First-principles data

PBEsol run on A15 niobium-three-tin finished: enthalpy of formation = -0.22 eV per atom [lab value: NbSn0.3333 (alloy, Pm-3n): formation enthalpy = -21.59 kJ/mol (298 K, Knudsen effusion mass spectrometry at high temperature)]
r2SCAN run on Au5Ag4Zn in P4/mmm, tetragonal finished: enthalpy of formation = -0.11 eV per atom
BEEF-vdW run on BaNi2Ge in P63/mmc, hexagonal (remark: doubtful: it includes the strain energy of another functional's geometry) finished: enthalpy of formation = -0.37 eV per atom
r²SCAN+SOC run on Hf3TiBi2P2 in P3m1 (remark: doubtful: it includes the strain energy of another functional's geometry) finished: enthalpy of formation = -0.89 eV per atom
HSE06 run on Mg4Si3GeP2As6 in P1, triclinic finished: enthalpy of formation = -0.41 eV per atom
SevenNet-0 (machine-learned potential) run on Ti7Mn2 in C2/m, monoclinic finished: enthalpy of formation = -0.12 eV per atom
r2SCAN run on NbPtCuNi3 in R3m finished: enthalpy of formation = -0.32 eV per atom
PET-MAD-S 1.6 (machine-learned potential) run on Nb2WMo2S10 in Cm, sheet, 1 layer (remark: doubtful: it includes the strain energy of another functional's geometry) finished: enthalpy of formation = -1.08 eV per atom